We ran r2SCAN on CuAlSi2O6 (space group C2/c, monoclinic) and found that its bulk modulus is 160 GPa. When La2RuAl3 (space group P6_3/mmc, hexagonal) is calculated with r2SCAN, the formation energy is -0.57 eV per atom. When TlIn4Al6IrO18 (space group P312) is calculated with r2SCANh, the magnetic moment is 0.00 μB per atom. We ran r2SCAN+D4 on AlZrTe3Cl (space group P-3m1) and found that its shear modulus is 12 GPa and its Young's modulus is 29 GPa. When Ge3Ir2Te3 (space group R-3, rhombohedral) is calculated with r2SCAN+rVV10, the volume is 22.6 Å³ per atom. When vaterite-type YBO3 (space group C2/c, monoclinic) is calculated with r2SCAN's bands and phonons, by Fröhlich's formula, the Fröhlich coupling α of the more strongly coupled carrier, with r2SCAN's phonons is 6.7. We ran r2SCAN on Sc2IrO6 (space group P4_2/mnm, tetragonal) and found that its volume is 11.7 Å³ per atom. We ran r2SCAN on NaSr2(SO4)2(OH) (space group P3_121, trigonal) and found that its formation energy is -2.20 eV per atom. We ran r2SCAN on a (01-12)-oriented surface of Ga2V4O9 (space group P-3c1, trigonal) and found that its surface energy is 1.37 J/m². We ran PBEsol on Ba2PdPb (space group P2_1/m, monoclinic) and found that its formation energy is -0.54 eV per atom. When MnNiAl2 (space group I4/mmm) is calculated with r2SCAN, the formation energy is -0.42 eV per atom. We ran HSE06 on Al5C3N (space group P6_3/mmc, hexagonal) and found that its theoretical band gap is 2.31 eV. When Al5C3N (alloy, P63/mmc) is measured, the band gap is 2.2 eV. When a neutral N vacancy in SrLa2W2ReN9 (space group P-1, triclinic) (N-rich) is calculated with r2SCAN, the formation energy is 2.13 eV. We ran r2SCAN on ReRu3Si4 (space group R3, rhombohedral) (no spin) and found that its density is 9.49 g/cm³, its cohesive energy is 6.19 eV/atom and its states at Fermi level is 0.438 per eV per atom. When ZrAsP (space group Pnma, orthorhombic) (compare: mixture) is calculated with BEEF-vdW against the same mixture, the energy in BEEF-vdW above the mixture of its competing phases is 56 meV per atom. When Ni13Rh2O16 (space group R-3m, rhombohedral) is calculated with r2SCAN+U, the bulk modulus is 198 GPa. We ran r2SCAN on Sc2Te3 (space group C2/c, monoclinic) and found that its formation energy is -1.44 eV per atom. When Sn5O6 (space group P2_1/c, monoclinic) is calculated with DD-RSH-CAM with spin-orbit coupling, the theoretical band gap is 2.43 eV. We ran HSE06 on BiAlTeO6 (space group P312) and found that its theoretical band gap is 3.88 eV. We ran r2SCAN on a (210)-oriented surface of Ti6Fe7Al16 (space group Fm-3m, cubic) and found that its surface energy is 2.02 J/m². When Sc2Ti8C9 (space group C2/m) is calculated with r2SCAN, the bulk modulus is 205 GPa. We ran PBEsol+U+V on Sr3Ca3CuNi4O15 (space group P1, triclinic) (element: Ni) and found that its mean U by linear response is 9.51 eV, its mean V to the ligands by linear response is 1.22 eV and its d share of the valence-band top by PBEsol+U+V is 5 %. We ran r2SCAN+U+rVV10 on CoHPO3·H2O (space group Pca2_1, orthorhombic) and found that its largest atomic moment is 2.63 μB, its magnetisation is 0.00 T and its lead of parallel spins over the best other order is -1 meV per magnetic atom. We ran r2SCAN on a (2-1-16)-oriented surface of Ni6V2O9 (space group R-3, rhombohedral) and found that its ionization energy is 3.64 eV.